First-principles data

* SrCdAsH [P4/nmm, No. 129]: r²SCAN V/N 21 Å³/atom
* Cs2Sr(N3)4 [Cmcm, No. 63]: r²SCAN V/N 18 Å³/atom; vs experiment: volume 18.13 Å³/atom (diffraction)